formula	space group	case	theory	remark	net magnetization [Bohr magnetons per atom]	measured
FeMnTe₂	P3̄m1	-	r2SCAN+rVV10	-	1.26	-
MnO	P4₂/mmc	constrained to the CuO lattice	DFT-PBE	-	1.68	-
O₈TiV₃	P2/m	at 5 GPa	rSCAN	-	0.25	-
VGe3	Pm-3n	-	SCAN	-	0.50	-
perovskite GdO₃Sc	-	-1.5% uniaxial deformation along [100]	DFT-PBE	-	1.40	-
GdScTe₂	R3̄m	ε = +1.6% along [11̄00], all other strain components zero	DFT-PBE	-	1.68	-
CaCr₂O₆Y	Pmn2₁	-	PBE+U	-	0.50	-
Fe₃Mn	P2/m	strained +1.12% in shear between [001] and [010]	DFT-PBEsol	-	1.75	-
CoFe₄	Fmmm	-	RPBE	-	2.25	-
Nb₂O₈VW	Pm	-	DFT-PBE	-	0.00	-
Ni5Au3	I4/mmm	-3% biaxial strain in the (110) plane	DFT (LDA)	-	0.25	-
hexagonal AgNiO₂	P6₃/mmc	-	vdW-DF	-	0.23	-
hexagonal FeGe	P6/mmm	spins alternating (0001) planes	DFT-r2SCAN	-	0.00	FeGe (P213): net moment 0.5 μB/atom (on a bulk sample)
CoO₄Sb	I4̄m2	-0.8% biaxial strain parallel to (100)	DFT-PBEsol	doubtful	0.17	-
Ruddlesden-Popper MnO₄Sr₂	-	-	DFT-r2SCAN	-	0.00	-
CoK₄O₇Si₂	P1̄	-	DFT-r2SCAN	-	0.21	-
Co₂Fe₂Mn	Fmmm	+0.75% biaxial strain parallel to (001)	DFT-PBEsol	-	2.01	-
cubic BaO₃Ru	-	+1% uniaxial deformation along [111]	DFT-PBE	doubtful	0.33	unstrained BaO3Ru (3C cubic perovskite, Pm-3m): saturation moment per atom 0.16 μB
Co₃Fe₅	C2/m	+1.2% biaxial strain parallel to (001)	DFT-PBEsol	-	2.24	-
B₂Fe₅Ge	I4/mcm	-	DFT-PBE	-	1.15	-
ErGdO₈V₂	I4̄m2	strained +3.6% in shear between [110] and [001]	DFT-PBE	-	0.83	-
Li₂MnO₄Si	Fmm2	-0.5% biaxial strain parallel to (100)	DFT-PBE	-	0.00	-
L10 FeNi	P4/mmm	ε = -3% along [110], all other strain components zero	DFT (LDA)	-	1.43	unstrained Fe0.5Ni0.5 (alloy, Fm-3m): saturation moment per atom 1.69 μB (experimental value quoted from Swartzendruber et al.)
FeO₆PtSn₂	Cmmm	-	PBE+U	-	0.40	-